First-principles data

With DFT-HSE06, we obtain for the Co-Ni-Al compound CoNi2Al3 in P-3m1, #164 a calculated band gap of 0.00 eV.
Calculations on Mg3HgAu2 in P4/mmm with MN15-L yield a calculated band gap of 0.00 eV.
Calculations on Y5Mo2O12 in C2/m with rMS-RPBEl yield a calculated band gap of 0.28 eV.
As measured, unstrained NbTe2 (C2/m) has a band gap of 0 eV (a metal, no gap). With DFT-PBEsol, we obtain for monoclinic NbTe2 in C2/m (+0.75% uniaxial strain along [010]) a calculated band gap of 0.00 eV.
Experimentally, unstrained TiZrO4 (alloy, Pbcn) has a band gap of 3.65 eV (diffuse reflectance at room temperature). Calculations on TiZrO4 in C2/m (+1.5% uniaxial strain along [001]) with v2-sregTM yield a calculated band gap of 3.29 eV.
With DFT-PBEsol, we obtain for Fe4CoCu3B4 in Amm2 a calculated band gap of 0.00 eV.
Calculations on the Mn-Fe-Pt-Ni compound Mn2Fe3Pt2Ni3 in P4/mmm, #123 with PBEsol+SOC (remark: doubtful) yield a calculated band gap of 0.00 eV.
With DFT-HSE06, we obtain for CrFeRhGe (chromium iron rhodium germanide) in F-43m, #216 a calculated band gap of 0.00 eV.
With AM05, we obtain for monoclinic AlNbO4 in C2/m (-1.6% uniaxial strain along [010]) a calculated band gap of 3.55 eV.
With GW (G0W0 from PBE), we obtain for ZnHF in Pmn2_1, #31 a calculated band gap of 3.62 eV.
With evGW0@r²SCAN, we obtain for magnesium cyanamide in R-3m, #166 (under uniaxial strain of -1% in the [0001] direction) a calculated band gap of 6.65 eV.
With TM, we obtain for Ge3Si4C3 in R3m, #160 (at 3 gigapascals) a calculated band gap of 0.00 eV.
When Sr3SiO (Pnma) is measured, the optical gap is 0.84 eV (from a Tauc plot for a direct gap, at room temperature, by diffuse reflectance, on a pressed powder). With B3PW91, we obtain for cubic antiperovskite Sr3SiO in Pm-3m, #221 a calculated band gap of 0.74 eV.
With DFT (LDA), we obtain for Ti5TaSb2 (titanium tantalum antimonide) in P-4m2, #115 (under uniaxial strain of +2% in the [001] direction) a calculated band gap of 0.00 eV.
In experiments on ScAgO2 (R-3m), the optical gap is 3.8 eV (powder, diffuse reflectance). With DFT-HSE06, we obtain for ScAgO2 (scandium silver oxide) in P3m1, #156 a calculated band gap of 3.16 eV.
With AM05, we obtain for Hf3Ru4Zn in R-3m (+2% biaxial strain in the (0001) plane) a calculated band gap of 0.00 eV.
Calculations on Y4ScSb5 (yttrium scandium antimonide) in I4/m, #87 with mBEEF yield a calculated band gap of 0.00 eV.
With DFT-r2SCAN, we obtain for Ti2MoSi2 in P4/mbm (on the lattice of V2MoSi2) a calculated band gap of 0.00 eV.
Calculations on TiRh3B (titanium rhodium boride) in Pm-3m, #221 with rSCAN yield a calculated band gap of 0.00 eV.
With DFT-r2SCAN, we obtain for the Ni-Ag-In compound Ni5AgIn9 in P31m, #157 (biaxially strained by +1% in the (0001) plane) a calculated band gap of 0.00 eV.
With HISS, we obtain for plutonium monosilicide in Pnma, #62 a calculated band gap of 0.00 eV.
Calculations on LaZn2GeC in Cmcm (-0.8% biaxial strain in the (001) plane) with DFT-r2SCAN yield a calculated band gap of 0.00 eV.
Calculations on C9H7N3OTe in P-1, #2 with DFT (LDA) yield a calculated band gap of 1.59 eV.
Calculations on Sc8C2N2Se3S in C2/m, #12 (-4.5% biaxial strain in (001), no Poisson relaxation) with DFT-PBEsol yield a calculated band gap of 0.00 eV.